optB88-vdW gives γ′-Ni₃Ti a lowest optical phonon frequency at Γ (imaginary shown as negative) of 189.2 cm⁻¹.
HSE06 gives Fe₂CaSiP (I4mm, No. 107) a lowest optical phonon frequency at Γ (imaginary shown as negative) of 203.4 cm⁻¹.
PBEsol gives PdCu4Bi (F-43m) an atomic volume of 14.2 Å^3/atom.
BEEF-vdW gives VAsO₅ (P4/nmm, No. 129) an average electron effective mass of 3.31 m_e.
rVV10 predicts that GaInTe₃ (Cmc2₁, No. 36) (uniaxial strain ε = +4.5% along [100]) has an atomic volume of 33.8 Å^3/atom.
AM05 predicts that ordered In₀.₂Al₀.₈P₀.₈As₀.₂ (R3m, No. 160) has an E_f of -0.43 eV per atom.
HISS+SOC gives KCdSbCl6 (P312) a calculated band-gap energy of 4.39 eV.
HSE06 predicts that IrCo₂Si₃ (P4/mmm, No. 123) has an atomic volume of 11.2 Å^3/atom.
rMS-RPBEl predicts that Ti₃TaSi₄ (Pm, No. 6) has an E_f of -0.67 eV per atom.
TASK gives SnMnLi₂Se₄ (I4̄, No. 82) (-1.5% equibiaxial strain in (001)) a maximum local spin moment of 4.523 μB.
optB88-vdW predicts that CuZn2Si (Pmm2) (on the lattice of CuZn2Al) (remark: doubtful) has a Fermi velocity averaged over the Fermi surface of 8.532 10⁵ m/s.
TASK predicts that HfNa₂O₃ (C2/c, No. 15) has an average electron effective mass of 0.58 m_e.
PBEsol predicts that Ag2GaBSe4 (I-4) has an average electron effective mass of 0.09 m_e.
When MoSSe (P3m1) is measured, the optical gap is 1.78 eV (film, 1 layer, 0 K, photoluminescence of the neutral exciton). GW (G₀W₀@r²SCAN) predicts that MoSSe (Cm, No. 8) (+0.75% equibiaxial strain in (100)) has a calculated band-gap energy of 1.30 eV.
HSE06 gives AuPt₂ (I4/mmm, No. 139) an E_f of 0.05 eV per atom.
evGW0@r²SCAN gives MgB2GeN4 (I-42m) (-1.2% uniaxial strain along [100]) a calculated minimum direct energy gap of 4.695 eV.
r²SCAN predicts that RbYTe2 (P-3m1) has an atomic volume of 38.0 Å^3/atom.
r²SCAN predicts that AlPd₂Nb (P4/mmm, No. 123) has an electronic density of states near the Fermi level (within about 0.2 eV) of 0.570 states/eV per atom, a Fermi velocity averaged over the Fermi surface of 4.896 10⁵ m/s, an intraband plasma frequency ωp (isotropic average) of 5.866 eV, an in-plane Drude plasma frequency of 6.316 eV, an intraband plasma energy for polarisation parallel to the c axis of 4.844 eV and a direction-averaged ρλ of 9.246 10⁻¹⁶ Ω m².
GFN1-xTB (tight binding) predicts that HgCu₂Br₂ClI (P1, No. 1) has a GH of 8.51 GPa, an E_VRH of 22.17 GPa, a max. Γ phonon freq. (computed cell) of 241.6 cm⁻¹, an energy relative to the composition-weighted average of Cu₂HgBr₃I and Cu₂HgCl₃I in their P1 forms of -1.977 meV atom⁻¹, a Poisson's ratio (Voigt–Reuss–Hill average) of 0.302 and a polycrystalline longitudinal sound velocity of 2.386 km/s.
HSE06 gives ordered Mg₀.₂₅Cd₀.₂₅Hg₀.₂₅Zn₀.₂₅S (Pm, No. 6) a ρ of 4.709 g/cm³, a mean nearest-neighbour distance of 2.429 Å, a unit-cell parameter a of 5.724 Å, a lattice parameter b of 4.041 Å, a cell length c of 8.093 Å and an angle between the a and c axes of the conventional cell of 90.00 degrees.
r²SCAN predicts that InAl₃AsBi₃ (Amm2, No. 38) has a unit-cell parameter a of 4.468 Å, a lattice parameter b of 8.868 Å, a cell length c of 12.60 Å, a ρ of 5.974 g/cm³ and a mean nearest-neighbour distance of 2.635 Å.
r²SCAN gives Cd₆S₂TeSe₃ (Cm, No. 8) a polycrystalline longitudinal sound velocity of 3.679 km/s, a transverse elastic wave velocity in the polycrystal of 1.706 km/s and a Debye temperature from elastic wave velocities of 186.9 K.
r²SCAN+D3(BJ) gives SrSbAs (P3m1, No. 156) an atomic volume of 29.4 Å^3/atom.
r²SCAN gives HfMgAs₂ (R3̄m, No. 166) an E_f of -0.94 eV per atom.